First-principles data

Compound, Space group, System, measured, Theory, Remark, Maximum zone-center phonon frequency (no LO-TO splitting) [cm^-1]
B11 TiCu, -, +2.4% equibiaxial strain in (100), -, GGA-PBEsol, without LO-TO splitting, 298
Cu3AgCl4, I-42m, -, -, GGA-PBEsol, without LO-TO splitting, 252
NiPt2, I4/mmm, -, -, EAM (force field), without LO-TO splitting, 230
orthorhombic W₃Nb, "Pmm2, orthorhombic", -, -, SevenNet-0 (machine-learned potential), without LO-TO splitting, 265
orthorhombic PtAu₅, "Cmmm, orthorhombic", -3.6% equibiaxial strain in (100), -, SevenNet-l3i5 (machine-learned potential), without LO-TO splitting, 141
trigonal SrCaNI, "P3̄m1, trigonal", -1% equibiaxial strain in (0001), -, GGA-PBEsol, without LO-TO splitting, 448
TaRh, P4/mmm, -, -, MACE-MPA-0 (machine-learned potential), without LO-TO splitting, 173
rhombohedral Cd₄ZnS₄Se, "R3m, rhombohedral", -, -, PET-OMat-S (machine-learned potential), without LO-TO splitting, 301
monoclinic Sn₂HfSiO₈, "C2/m, monoclinic", -, -, r²SCAN, without LO-TO splitting, 809
trigonal Hg₃SSe₂, "P3m1, trigonal", -, -, PET-MAD-S 1.6 (machine-learned potential), without LO-TO splitting, 260
MoSi2-type Ti₂Pd, -, -, -, GGA-PBEsol, without LO-TO splitting, 319
monoclinic ordered InP₀.₅Sb₀.₅, "C2/m, monoclinic", -, -, r²SCAN, without LO-TO splitting, 186
cubic Mn₃Ni, "Pm3̄m, cubic", -, -, optB86b-vdW, doubtful; without LO-TO splitting, 263
TaMo7, P4/mmm, -, -, GGA-PBEsol, without LO-TO splitting, 266
triclinic AuSH, "P1̄, triclinic", -, -, HSE06+D3(BJ), without LO-TO splitting, 4110
orthorhombic SiC, "Cmmm, orthorhombic", at 6 GPa, "SiC (3C (zinc blende), F-43m) at ambient pressure: highest zone-centre phonon = 797.5 cm⁻¹ (292 K, FTIR reflectance)", PET-MAD-S 1.6+D3(BJ) (machine-learned potential), without LO-TO splitting, 1445